{"compound": "PbZr3O", "space_group": "Cmcm", "system": "B_i", "method": "DFT (r2SCAN)", "change in total cell magnetisation on addition of one boron atom [Bohr magnetons]": 0.00}
{"compound": "zinc-blende gallium monophosphide", "space_group": "F-43m", "system": "(110) face", "method": "band alignment in G0W0 (on r2SCAN's bands)", "ionization energy (G0W0) [eV]": 6.16, "E_vac − E_CBM (G_0W_0) [eV]": 3.75, "CBM energy above the H⁺/H₂ redox level at pH 7 (G₀W₀) [eV]": 0.27, "G0W0 driving force for oxygen evolution at pH 7 [eV]": 0.90, "lower of the G0W0 driving forces for HER and OER on the most stable facet at pH 7 [eV]": 0.27, "expt.": "ionisation energy 5.95 eV ((110) face), electron affinity 3.74 eV ((110) face, photoemission ionisation energy less the band gap)"}
{"compound": "Li3LaAs2", "space_group": "P-3m1", "method": "DFT (r2SCAN)", "V/N [Å³ per atom]": 19.3}
{"compound": "Sn2SrO3", "space_group": "Pcca", "method": "optB86b-vdW", "V/N [Å³ per atom]": 22.8}
{"compound": "TlBa3N", "space_group": "C2/m", "method": "DFT (r2SCAN)", "bulk elastic modulus [GPa]": 19}
{"compound": "Mo4W4V3", "space_group": "I4/mmm", "method": "DFT (r2SCAN)", "V/N [Å³ per atom]": 15.1}
{"compound": "wurtz-kesterite ZnAg2SiS4", "method": "hybrid DFT (HSE06)", "formation energy per atom [eV per atom]": -0.62}
{"compound": "Td-tantalum iridium tetratelluride", "method": "r2SCAN+rVV10", "bulk elastic modulus [GPa]": 38}
{"compound": "Ir2YSi2", "space_group": "I4/mmm", "method": "DFT (r2SCAN)", "root-mean-square Fermi speed ⟨v_F²⟩^(1/2) [10⁵ m/s]": 5.74, "a-axis plasma energy ħω_p [eV]": 3.86, "plasma frequency along the b axis [eV]": 3.86, "ω_p,c [eV]": 5.47}
{"compound": "CaSeO4", "space_group": "I41/a", "method": "DFT (r2SCAN)", "conduction-band density of states effective mass [m0]": 0.58, "hole density-of-states effective mass [m0]": 17.39, "minimum energy separation to the next conduction band for states near the CBM [eV]": 1.51, "electron effective mass in the lightest direction [m0]": 0.57, "heaviest principal electron mass [m0]": 0.65, "energy of the lowest opposite-spin conduction state above the conduction band minimum [eV]": 0.00}
{"compound": "TaTi2Ge2", "space_group": "P4/mbm", "system": "(201) face", "method": "DFT (r2SCAN)", "surface formation energy [J m-2]": 2.02}
{"compound": "In5AgSe8", "space_group": "P-42m", "method": "r2SCAN+rVV10", "V/N [Å³ per atom]": 28.3, "expt.": "volume 27.86 Å³/atom (diffraction)"}
{"compound": "Sn3Ti16CuO40", "space_group": "P1", "method": "HSEsol", "computed band gap E_g [eV]": 1.66}
{"compound": "CoTa", "space_group": "R-3m", "method": "DFT (r2SCAN)", "largest atomic magnetic moment [Bohr magnetons]": 1.72, "magnetization [T]": 0.07, "abs((N_↑ − N_↓)/(N_↑ + N_↓)) at E_F [%]": 5, "magnetic energy difference ΔE = E_other − E_FM (lowest-energy other order) [meV per magnetic atom]": -12}
{"compound": "AlZn2Ti2", "space_group": "Cmmm", "method": "DFT (r2SCAN)", "modulus of elasticity in shear [GPa]": 73, "tensile modulus [GPa]": 182}
{"compound": "CoGeAs", "space_group": "P2_1/c", "method": "DFT (r2SCAN)", "ρ [g/cm^3]": 7.58, "decomposition energy (negative if stable) [meV/atom]": 59, "atomization energy per atom [eV per atom]": 3.92, "total density of states (TDOS) at E_F [per eV per atom]": 0.31}
{"compound": "CdAg2GeTeS3", "space_group": "Cm", "method": "hybrid DFT (HSE06)", "computed minimum vertical gap between the valence and conduction bands [eV]": 1.19, "computed band gap including spin-orbit coupling [eV]": 1.12}
{"compound": "B19 IrMo", "space_group": "Pmma", "method": "DFT (LDA)", "ρ [g/cm^3]": 16.74, "decomposition energy (negative if stable) [meV/atom]": -81, "total density of states (TDOS) at E_F [per eV per atom]": 0.65}
{"compound": "Co3Fe2Ge", "space_group": "P-3m1", "system": "(11-20) face", "method": "RPBE", "surface formation energy [J m-2]": 1.68}
{"compound": "WNiCa2O6", "space_group": "P2_1/c", "system": "neutral V_W", "method": "r2SCAN+U", "total magnetic moment change ΔM upon vacancy formation [Bohr magnetons]": 0.00}
{"compound": "CrSc23Y8O48", "space_group": "P2", "method": "DFT (r2SCAN)", "remark": "the magnetic order is undecided", "magnetic moment per atom [Bohr magnetons per atom]": 0.04}
{"compound": "TaMoN", "space_group": "P4/nmm", "system": "(001) surface", "method": "DFT (r2SCAN)", "r2SCAN energy change on adsorption of H2O without dissociation [eV]": -0.71}
{"compound": "Ca2ZnGa3", "space_group": "Cm", "system": "(001) surface", "method": "DFT (r2SCAN)", "surface formation energy [J m-2]": 0.74}
{"compound": "Sn2Pd2Sc", "space_group": "Pmmn", "method": "RPBE", "remark": "−0.97 eV and −1.24 eV on other faces", "ΔE_ads(OH) at the RPBE level [eV]": -1.25}
{"compound": "Cu32F", "space_group": "P-43m", "system": "non-spin-polarized", "method": "DFT (r2SCAN)", "formation energy per atom [eV per atom]": 0.00}
{"compound": "Ba3P14", "space_group": "P21/c", "method": "the study of doping limits (r2SCAN+rVV10, against HSE06's band edges)", "p-type pinning level E_pin − E_VBM [eV]": 0.05}
{"compound": "PbRh2Gd2", "space_group": "Immm", "method": "r2SCAN+rVV10", "remark": "the magnetic order is undecided", "largest atomic magnetic moment [Bohr magnetons]": 7.07, "magnetization [T]": 1.52, "abs((N_↑ − N_↓)/(N_↑ + N_↓)) at E_F [%]": 5, "magnetic energy difference ΔE = E_other − E_FM (lowest-energy other order) [meV per magnetic atom]": 1}
{"compound": "MnNi2Te3", "space_group": "P2_1/m", "method": "r2SCAN+rVV10", "ρ [g/cm^3]": 6.95, "decomposition energy (negative if stable) [meV/atom]": 48, "atomization energy per atom [eV per atom]": 3.72, "total density of states (TDOS) at E_F [per eV per atom]": 0.64}
{"compound": "Nb4ScCu8Y3Sr8O32", "space_group": "P1", "method": "r2SCAN+U", "modulus of elasticity in shear [GPa]": 59, "tensile modulus [GPa]": 154}
{"compound": "A15 columbium", "system": "(310) face", "method": "DFT (r2SCAN)", "surface formation energy [J m-2]": 2.23, "expt.": "Nb (Im-3m): mean surface energy 2.1 J/m² (high temperature, printed temperature unit doubtful)"}
{"compound": "Al2ZrMg", "space_group": "P4/mmm", "method": "DFT (r2SCAN)", "bulk elastic modulus [GPa]": 93}
{"compound": "CoMoB", "space_group": "Pnma", "system": "(012) face, non-spin-polarized", "method": "DFT (r2SCAN)", "WF [eV]": 4.55}